B$_{3}$CHf$_{2}$ (#44) (-2% uniaxial strain along [010]) was studied in PBEsol, where its calculated band gap equals 0.00 eV. Al$_{2}$MoRh$_{3}$ (#123) was studied in r²SCAN-L, where its calculated band gap equals 0.00 eV. TaNbP2 (Pc) was studied in WC, where its calculated band gap equals 0.00 eV. Within HSE06, F$_{6}$Li$_{2}$Mo (#149) (-0.5% biaxial strain in the (0001) plane) is found to have a calculated band gap of 0.00 eV. TiZr3SSe7 (P3m1) (+2.4% biaxial strain in the (0001) plane) was studied in HSEsol, where its calculated band gap equals 0.83 eV. Within r²SCAN+rVV10, C$_{6}$H$_{4}$F$_{8}$N$_{2}$O$_{6}$ (#2) (at 1 GPa) is found to have a calculated band gap of 4.71 eV. C3H6N8 (P-1) (at 1 GPa) was studied in HLE17, where its calculated band gap equals 4.33 eV. Within HSE06+D3(BJ), CuP$_{2}$ScSe$_{6}$ (#163) (on the lattice of ScAgP2Se6) is found to have a calculated band gap of 1.78 eV. Ag2ScNaCl6 (R3, rhombohedral) (at p = 3 GPa) was studied in HSE06, where its calculated band gap equals 4.54 eV. Within HSE06, RhC$_{6}$N$_{6}$H$_{3}$ (#162) (+2.4% biaxial strain in the (0001) plane) is found to have a calculated band gap of 7.08 eV. HgZnSeTe (P3m1) was studied in PBEsol+SOC, where its calculated band gap equals 0.00 eV. Within PBEsol, As$_{4}$CaNiPdSr (#1) (+1% uniaxial strain along [100], other dimensions held) is found to have a calculated band gap of 0.00 eV. As$_{2}$Cd (#98) (+1% biaxial strain in the (110) plane) was studied in HSE06, where its calculated band gap equals 0.87 eV. In experiments on unstrained As2Cd (I4122), the band gap is 1.0 eV (approximate value, crystalline). CoIr (P3m1) was studied in HSE06, where its calculated band gap equals 0.00 eV. Within rVV10, Fe$_{2}$Ru$_{2}$V$_{3}$ (#12) (spins parallel) is found to have a calculated band gap of 0.00 eV. RbTlCu2H4 (F-43m) was studied in r²SCAN0, where its calculated band gap equals 3.15 eV. Cd$_{3}$Hg$_{5}$O$_{8}$ (#1) was studied in HSE12s, where its calculated band gap equals 1.74 eV. Within LDA, Ba$_{3}$O$_{4}$Zn (#38) is found to have a calculated band gap of 1.33 eV. AlGaTe$_{3}$ (#25) was studied in HSE06, where its calculated band gap equals 1.03 eV. Within B1WC, GaIn$_{2}$N$_{4}$Sc (#65) is found to have a calculated band gap of 1.92 eV. Within HSE06, As$_{6}$BiCs$_{3}$Se$_{12}$ (#147) is found to have a calculated band gap of 2.25 eV. Within HSE06, AsGa$_{2}$Sb (#39) is found to have a calculated band gap of 0.89 eV. Experiment gives GaAs0.5Sb0.5 (alloy, F-43m) a band gap of 0.81 eV. O$_{3}$PbSr (#167) (on the lattice of SrTiO3) was studied in LDA+U+SOC, where its calculated band gap equals 1.42 eV. As measured, unstrained O3PbSr (Pnma) has a band gap of 1.76 eV (optical). C$_{3}$H$_{3}$BrN$_{2}$S$_{3}$ (#11) was studied in HSEsol, where its calculated band gap equals 2.23 eV. Within HSE06, rhombohedral BaBiO$_{3}$ (+1.2% shear strain between [0001] and [11-20]) (remark: doubtful: the cells may differ in a second way, such as a distortion that only some of them made, so their differences needn't come from the stated change) is found to have a calculated band gap of 0.87 eV. CrMnMo$_{2}$ (#225) was studied in HSE06, where its calculated band gap equals 0.00 eV. BGaIn$_{2}$NP$_{3}$ (#1) (-1% biaxial strain in the (010) plane) was studied in evGW@r²SCAN, where its calculated band gap equals 0.68 eV. NbS$_{4}$Ta (#10) was studied in r²SCAN+D3(BJ), where its calculated band gap equals 0.00 eV. Within r²SCANh, Br$_{2}$I$_{2}$Li$_{2}$Zn (#1) is found to have a calculated band gap of 4.61 eV. Within rMS-RPBEl, AgAuPd$_{2}$Sn$_{2}$ (#156) (on the lattice of AuPd2NiSn2) is found to have a calculated band gap of 0.00 eV. Within r2SCAN, BaTiAs2O8 (P-3) is found to have a calculated band gap of 3.27 eV. Ca$_{2}$In (#189) (on the lattice of Sr2In) was studied in HSE12, where its calculated band gap equals 0.00 eV.